{"compound": "magnesium aluminium oxide spinel", "system": "(100) facet", "method": "r2SCAN", "VBM depth below vacuum [eV]": 6.52}
{"compound": "GaCu₂Ni₃", "space_group": "Cmmm, orthorhombic", "method": "r2SCAN", "net magnetization [Bohr magnetons per atom]": 0.00}
{"compound": "inverse spinel diiron nickel tetraoxide", "space_group": "Imma, orthorhombic", "method": "r²SCAN+U", "largest site-resolved magnetic moment [Bohr magnetons]": 3.96, "volume magnetization μ0M [T]": 0.32, "energy advantage of parallel spin alignment over the best alternative arrangement [meV per magnetic atom]": -207.1, "measured": "NiFe2O4 (inverse spinel, Fd-3m): ordered moment 4.86 μB (for Fe, tetrahedral A site, neutron diffraction); NiFe2O4 (spinel, Fd-3m): saturation magnetisation 0.34 T (saturation)"}
{"compound": "GaTi₂N", "space_group": "P6₃/mmc, hexagonal", "method": "r2SCAN", "modulus of rigidity [GPa]": 120, "elastic modulus (E) [GPa]": 292}
{"compound": "MoGdSr₂O₆", "space_group": "P2₁/c, monoclinic", "method": "HSE06", "remark": "the magnetic order is undecided", "largest site-resolved magnetic moment [Bohr magnetons]": 6.85, "volume magnetization μ0M [T]": 0.66, "energy advantage of parallel spin alignment over the best alternative arrangement [meV per magnetic atom]": -1}
{"compound": "ZnK₂Te₂", "space_group": "P-4m2, tetragonal", "method": "G0W0@r²SCAN", "theoretical minimum direct gap minus fundamental gap from G0W0, excluding exciton binding [eV]": 0.00}
{"compound": "FeMn₂Si", "space_group": "F-43m, cubic", "method": "r2SCAN", "net magnetization [Bohr magnetons per atom]": 0.50}
{"compound": "delafossite copper indium oxide", "space_group": "R-3m, rhombohedral", "system": "(01-12) facet", "method": "r²SCAN+rVV10", "VBM depth below vacuum [eV]": 4.93}
{"compound": "CrFe3As4", "space_group": "Pm", "method": "r2SCAN", "modulus of rigidity [GPa]": 65, "elastic modulus (E) [GPa]": 151}
{"compound": "Al₂Ag₃Ba", "space_group": "P6/mmm, hexagonal", "method": "r2SCAN", "E_form [eV per atom]": -0.18}
{"compound": "Nb₄Eu₅O₁₅", "space_group": "P-3m1, trigonal", "method": "r2SCAN", "remark": "the magnetic order is undecided", "largest site-resolved magnetic moment [Bohr magnetons]": 6.73, "volume magnetization μ0M [T]": 0.26, "magnitude of the spin polarization at the Fermi level [%]": 49, "energy advantage of parallel spin alignment over the best alternative arrangement [meV per magnetic atom]": -1}
{"compound": "8H-zinc monosulfide", "method": "derived from r²SCAN and from the RPA on formation and cohesion (on r²SCAN's orbitals)", "formation energy difference (RPA − DFT) [eV per atom]": -0.049}
{"compound": "rock-salt barium monosulfide", "space_group": "Fm-3m, cubic", "method": "r2SCAN", "modulus of rigidity [GPa]": 26, "elastic modulus (E) [GPa]": 65}
{"compound": "GaLiCs₂F₆", "space_group": "P-3m1, trigonal", "method": "r2SCAN", "mean atomic volume [Å³ per atom]": 17.0, "measured": "volume 17.20 Å³/atom (diffraction)"}
{"compound": "CoFe₆Ge", "space_group": "R3m, rhombohedral", "method": "r2SCAN", "D_calc [g cm⁻³]": 8.26, "formation energy ΔEcp relative to the most competing phases [meV per atom]": 25, "atomization energy per atom [eV per atom]": 4.65, "D(EF) [per eV per atom]": 0.57}
{"compound": "Fe2Rh5Ge", "space_group": "Pbam", "method": "r2SCAN", "bulk elastic modulus [GPa]": 226}